[r²SCAN+rVV10] AuIn₃₁Te₁₆Se₃₂ (P1, No. 1), treated as non-magnetic: average volume per atom = 33.7 Å^3/atom
[r2SCAN] TiRu₃Si₂ (P4/mmm, No. 123): average volume per atom = 13.0 Å^3/atom
[r²SCAN+rVV10] In₂BiSe (R-3m, No. 166): average volume per atom = 27.3 Å^3/atom
[HSE06+D3] SnS (Pnma): average volume per atom = 23.1 Å^3/atom; vs experiment: volume 24.31 Å³/atom (diffraction)
[r2SCAN] Ba5In5O12 (P-1): average volume per atom = 17.0 Å^3/atom
[r²SCAN+rVV10] IrF₃ (R-3c, No. 167): average volume per atom = 11.8 Å^3/atom; vs experiment: volume 12.13 Å³/atom (diffraction)
[r2SCAN] YRhO₃ (Pnma, No. 62): average volume per atom = 11.4 Å^3/atom
[r2SCAN] AgZnGaTe3 (C2221): average volume per atom = 29.9 Å^3/atom